First-principles data

formula & symmetry & system & method & result & experiment \\
\hline
monoclinic ordered Ge0.5Si2.5N4 & Pm & neutral V_{N} (site 4 of 8), 28-atom cell, from the pure elements & MACE-MPA-0 (machine-learned potential) & defect formation energy 2.8 eV & - \\
HfNbTa4Si12 & I222 & - & WC & calculated bandgap 0.0 eV & - \\
BP & - & sheet & GFN1-xTB (tight binding) & average in-plane Young's modulus of the sheet 124.5 N/m & - \\
LiIn & Pm-3m & (110) surface, 4.7 Å film & PBEsol & E_vac − E_F 3.5 eV & - \\
cubic VFeSb & - & - & PBEsol & lattice parameter a 5.727 Å; calculated density 8.081 g/cm^3; ⟨d_NN⟩ 2.480 Å; min. internuclear distance 2.480 Å & a = 5.82 Å (powder) \\
MgAl2 & - & (11-20) film, about 7 Å thick ({110} on the underlying cubic axes), with Cd for the outermost Al & LDA & ⟨d_NN⟩ 2.868 Å; vertical height h between the lowest and highest atoms 6.370 Å; minimum distance d_min from a substitution site to any atom in the rest of the slab 2.871 Å & - \\
orthorhombic MoReS4 & Pmma & isolated sheet, 1 layer & PBE+D3(BJ) & near-Fermi-level density of states (DOS, window half-width ≈ 0.2 eV) 0.505 states/eV per atom & - \\
orthorhombic Co2PtPd(1 1 0) surface & Pmmm & 8.7 Å film & PBE & ⟨d_NN⟩ 2.540 Å; geometric slab thickness excluding atomic radii 6.658 Å; min. internuclear distance 2.459 Å & - \\